When rock-salt InP (space group Fm-3m) is calculated with PBEsol+D3 (remark: without LO-TO splitting), the maximum zone-center phonon frequency (no LO-TO splitting) is 184 cm^-1. In the lab, InP (F-43m) shows a highest zone-centre phonon of 304 cm⁻¹ (at room temperature, by Raman scattering, on a single crystal).

When AlGaInP3 (space group Imm2) is calculated with rSCAN, the hole effective mass m_h* harmonically averaged over directions is 0.253 m_0.

We ran GFN1-xTB (tight binding) on rhodium (Rh) (space group Fm-3m) (at 12 GPa) and found that its cell volume per atom is 14 Å^3/atom. In the lab, Rh (Fm-3m) at ambient pressure shows a volume of 13.75 Å³/atom (diffraction).

We ran PBEsol on Cr3Na3GeO8 (space group P2/m) (+1% [010] uniaxial strain) and found that its hole effective mass m_h* harmonically averaged over directions is 2.973 m_0, its maximum atom-resolved spin moment is 2.728 μB, its energy difference ΔE with respect to the unstrained lattice is 0.830 meV/atom and its axial stress under uniaxial loading (tensile positive) is 2.754 GPa.

We ran PBEsol on TiY3O6 (space group P-62m) (+2% biaxial strain in (0001), no Poisson relaxation) and found that its magnetic moment is 0.1 μB/atom.

We ran PBEsol on PtTi2ZrSi4 (space group Pm) and found that its cell volume per atom is 15 Å^3/atom.

We ran PBE on AlGa2InO6 (space group R3) (R3 ordered phase, 23% dissimilar pairs) (remark: doubtful: it includes the strain energy of another functional's geometry) and found that its energy difference ΔE with respect to the R3 arrangement having 54% dissimilar-atom pairs is 4.760 meV/atom.

When Pt2Mo (space group Immm) ((001) biaxial strain, ε = -1.2%) is calculated with PBE, the cell volume per atom is 15 Å^3/atom. In experiments on unstrained Pt2Mo (Immm), the volume is 14.77 Å³/atom (diffraction).

We ran AM05 on ordered Ga0.4Al0.6As (space group I-4m2) ((001) biaxial strain, ε = +1.6%) and found that its hole effective mass m_h* harmonically averaged over directions is 0.136 m_0.

When In2GaP2As (space group P3m1) (+2% biaxial strain in the (10-10) plane) is calculated with GFN1-xTB (tight binding), the energy difference ΔE with respect to the unstrained lattice is 6.743 meV/atom and the mean in-plane stress σ_∥ (positive = tensile) is 2.137 GPa.

We ran PBE on Sr2TiZrO6 (space group P4/mmm) and found that its formation energy from the elements is -3.2 eV per atom.

When MoW2S9 (space group Cmmm) is calculated with PBE, the cell volume per atom is 28 Å^3/atom.